PBEsol predicts that NiAs-type PtSb (P63/mmc) (remark: doubtful) has a c-axis electron-phonon resistivity at 300 K of 20.74 μΩ cm and a total EPC strength λ of 0.616.

PBEsol predicts that CdBa (R-3m, no. 166) has a bulk modulus B0 of 24 GPa.

PET-OMAD-S (machine-learned potential) gives PdHfSi (Pnma, no. 62) (remark: without LO-TO splitting) an ω_max(Γ) of 359 cm-1.

PBEsol predicts that HAlO2 (Pmn21) has a bulk modulus B0 of 179 GPa. As measured, it has a bulk modulus of 162.9 GPa (single crystal, Brillouin scattering).

HSE06 predicts that rock-salt strontium selenide (biaxial ε∥ = -3.6%, (001) plane) has a calculated direct band gap of 3.456 eV. In the lab, unstrained SrSe (NaCl type, Fm-3m) shows a smallest direct gap of 4.47 eV (single crystal, 2 K, direct gap at X point).

HSE06@PBE predicts that O3-NaRhO2 (R-3m) (+3% biaxial strain in the (0001) plane) has a calculated bandgap energy of 2.72 eV. As measured, unstrained NaRhO2 (R-3m) has a band gap of 1.8 eV (298 K, UV-vis diffuse reflectance).

HSE06 predicts that IrAsSe (P2_13, no. 198) has a calculated direct band gap of 2.568 eV.

PBEsol predicts that TiNbC (P3m1) has an electronic DOS in a window of about ±0.2 eV centered on the Fermi energy of 0.968 states/eV per atom, an avg. Fermi velocity vF of 2.630 10⁵ m/s, a Drude plasma energy ħω_p averaged over directions of 4.196 eV, a basal-plane Drude plasma energy ħω_p of 4.293 eV, a bare c-axis plasma frequency ωp,c of 3.993 eV and a ρ0λ averaged over transport directions of 8.542 10⁻¹⁶ Ω m².

PBE predicts that PdSiGe (I-4m2) has a volume of 17.8 Å³ per atom.

PBEsol predicts that B2 AuLu has an a-axis length of 3.478 Å, a mass density of 14.67 g/cm³ and an average distance from each atom to its closest neighbor of 3.012 Å. When AuLu (Pm-3m) is measured, a = 3.495 Å (diffraction).

PBEsol gives GaInP2 (P4/mmm, no. 123) (remark: without LO-TO splitting) an ω_max(Γ) of 297 cm-1. When GaInP2 (alloy, F-43m) is measured, the highest zone-centre phonon is 372 cm⁻¹ (infrared transmission).

PBEsol gives GaSc2N3 (I4/mmm, no. 139) a Debye temperature ΘD from the average sound velocity of 787.1 K.